First-principles data

* Al4NPAs2 (Cm, #8): r2SCAN meta-GGA average electron effective mass 0.23 m0
* gallium(II) sulfide (R-3m, #166), -1.2% biaxial strain parallel to (0001): DFT-LDA (remark: without LO-TO splitting) highest optical phonon frequency at Γ 372 cm^-1 [measured: GaS (3R rhombohedral R-3m): highest zone-centre phonon = 362 cm⁻¹ (film, Raman)]
* rock-salt gallium arsenide (Fm-3m, #225): DFT (PBE) density of electronic states g(E) within roughly 0.2 eV on either side of the Fermi level 0.586 states/eV per atom, mean Fermi velocity ⟨v_F⟩ 9.229 10⁵ m/s, energy relative to zinc blende 329.1 meV/atom
* Ba2HfPbO6 (P4/mmm, #123): DFT (PBEsol) heat of formation -2.63 eV/atom
* Ba3W2O9 (R-3c, #167): HSE06@PBE calculated smallest direct gap 5.309 eV
* W2ReMoO8, two-dimensional crystal: DFT (PBEsol) density of electronic states g(E) within roughly 0.2 eV on either side of the Fermi level 0.338 states/eV per atom
* titanium dioxide (P6_422, #181): DFT-LDA (remark: doubtful) m_h* (harmonic average over directions) 1.568 m0 [measured: TiO2 (anatase, I41/amd): hole mass = 0.8 m_e]
* V2Ru3Sb4 (P6_3/mmc, #194): DFT (PBE) lattice constant a 8.518 Å, cell parameter along the c axis 5.415 Å